Q: What does GW (G₀W₀@PBE) give for SiGe in P3m1, No. 156 ((0001) biaxial strain, ε = +2.4%) (remark: doubtful: the step to a band edge, which was taken from another method's bands, may not hold here)?
A: The calculated band gap is 0.63 eV.
As measured, Si0.5Ge0.5 (alloy, amorphous) has an optical gap of 1.45 eV (film, hydrogenated a-Si,Ge:H, about 50 at.% Ge, glow discharge, Tauc plot).

Task: estimate the r²SCAN+rVV10 result for InScZnO4 in R3m, No. 160.
Answer: calculated band gap 2.31 eV

Task: estimate the GGA-PBE result for In2SbAlAs4 in P3m1 (on the lattice of In2GaAlAs4).
Answer: calculated band gap 0.00 eV

Q: What does r²SCAN give for rutile (TiO2) ([001] axis strained uniaxially by -1.5%)?
A: The calculated band gap is 2.26 eV.
Measurements on unstrained TiO2 (rutile, P42/mnm) find a band gap of 3.05 eV (crystalline).

Q: What does RPBE give for beta-GaN ([111] axis strained uniaxially by +0.5%)?
A: The calculated band gap is 1.78 eV.
In the lab, unstrained GaN (zincblende, F-43m) shows a band gap of 3.3 eV (low temperature).

Q: What does AM05 give for GeSiO4 in C2 (+3% biaxial strain in the (010) plane)?
A: The calculated band gap is 3.58 eV.

Task: estimate the HSE06@PBE result for a sheet of W2MoS3Se3 (in-plane uniaxial ε = -1.2%, ⊥ shortest lattice translation).
Answer: calculated band gap 2.33 eV

Q: What does GW (G₀W₀@PBE) give for CsBa2AsCl2 in P-6m2 (+2.25% uniaxial strain along [11-20], other dimensions held)?
A: The calculated band gap is 1.73 eV.

Q: What does HSE06@PBE give for PbZn4Se5 in Imm2?
A: The calculated band gap is 1.60 eV.

Task: estimate the PBE0@PBE result for a sheet of GaTe (lattice parameters set to GaSe values).
Answer: calculated band gap 2.13 eV

Q: What does HSE06@PBE give for low cristobalite (SiO2)?
A: The calculated band gap is 7.43 eV.
Experiment gives SiO2 (quartz, P3121) a band gap of 9.0 eV (approximate).

Task: estimate the PBEsol+U result for SeMoO6 in P4/mmm, No. 123.
Answer: calculated band gap 0.00 eV

Task: estimate the r²SCAN result for LaYO3 in P-3m1, No. 164 ((10-10) biaxial strain, ε = +0.5%).
Answer: calculated band gap 4.44 eV

Q: What does LDA+SOC give for Cr2VWMn4 in R-3m, No. 166 ((0001) biaxial strain, ε = +1.5%)?
A: The calculated band gap is 0.00 eV.

Q: What does HSE06@PBE give for AgNaCl2 in R-3m?
A: The calculated band gap is 4.05 eV.

Q: What does GW (G₀W₀@PBE) give for ScInN2 in P3m1?
A: The calculated band gap is 2.21 eV.

Task: estimate the HSE result for Sn2SSe in R-3m, No. 166 ((10-10) biaxial strain, ε = -3%).
Answer: calculated band gap 0.00 eV

Task: estimate the GW (G₀W₀@PBE) result for WMoSe4 in P-6m2, No. 187.
Answer: calculated band gap 1.17 eV
In experiments on Mo0.5W0.5Se2 (monolayer, P63/mmc), the optical gap is 1.57 eV (monolayer, 300 K, photoluminescence).

Q: What does HSE06@PBE give for WS2 in P63/mmc (+1.2% biaxial strain in the (0001) plane)?
A: The calculated band gap is 1.33 eV.
Experimentally, unstrained WS2 (P63/mmc) has a band gap of 1.35 eV (indirect, bulk).

Task: estimate the rev-vdW-DF2 result for WMoP2I2 in Pmc21 (+1% uniaxial strain along [001]).
Answer: calculated band gap 0.00 eV

Task: estimate the BLYP result for TlBiS2 in R-3m (at 1 GPa).
Answer: calculated band gap 0.59 eV
Measurements on TlBiS2 (R-3m) at ambient pressure find a band gap of 0.4 eV.

Task: estimate the GGA-PBE result for Zr2V3C2N3 in I4mm, No. 107.
Answer: calculated band gap 0.00 eV

Task: estimate the LDA result for Ge5SiN8 in I-4, No. 82 ((001) biaxial strain, ε = +1%).
Answer: calculated band gap 2.06 eV

Q: What does WC give for cubic antiperovskite La3AlN?
A: The calculated band gap is 0.00 eV.